PbSnO2 (P4mm) (under uniaxial strain of +2% in the [001] direction, other dimensions fixed) was studied in PBE+D3 (remark: without LO-TO splitting), where its ω_max(Γ) equals 428 1/cm.
CrZrHfN3 (I4mm) was studied in MACE-MPA-0 (machine-learned potential) (remark: without LO-TO splitting), where its ω_max(Γ) equals 582 1/cm.
LiSbF2Br2 (Pmn21) was studied in PET-MAD-S 1.6+D3(BJ) (machine-learned potential) (remark: without LO-TO splitting), where its ω_max(Γ) equals 394 1/cm.
Within PET-OMat-S (machine-learned potential), rock-salt LiBr (under +1.8% shear between [001] and [110]) (remark: without LO-TO splitting) is found to have an ω_max(Γ) of 144 1/cm. In experiments on LiBr (Fm-3m), the highest zone-centre phonon is 170 cm⁻¹ (film, far-infrared transmission).
SiC (R-3m) was studied in PBE (remark: without LO-TO splitting), where its ω_max(Γ) equals 877 1/cm. When SiC (3-layer polytype, F-43m) is measured, the highest zone-centre phonon is 795 cm⁻¹ (Raman).
LaAgO2 (R-3m) (-2% uniaxial strain parallel to [0001]) was studied in LDA (remark: without LO-TO splitting), where its ω_max(Γ) equals 620 1/cm.
Al2PSb (R3m) was studied in PET-OMAD-S (machine-learned potential) (remark: without LO-TO splitting), where its ω_max(Γ) equals 410 1/cm.
Within WC, Ti2CdPb (Pmmm) (-0.75% biaxial strain in the (001) plane) (remark: without LO-TO splitting) is found to have an ω_max(Γ) of 235 1/cm.
Within r2SCAN, orthorhombic perovskite BaPbO3 (+1% uniaxial strain parallel to [100]) (remark: without LO-TO splitting) is found to have an ω_max(Γ) of 608 1/cm.
AlB2-type ScB2 (+2% uniaxial strain parallel to [11-20]) was studied in RPBE (remark: without LO-TO splitting), where its ω_max(Γ) equals 769 1/cm.
Within PBE, rock-salt SrSe (remark: without LO-TO splitting) is found to have an ω_max(Γ) of 126 1/cm. As measured, it has a zone-centre TO phonon of 141 cm⁻¹.
MgZn2Te3 (Imm2) ((001) plane strained biaxially by +3%, remaining dimensions unchanged) was studied in PBEsol (remark: without LO-TO splitting), where its ω_max(Γ) equals 236 1/cm.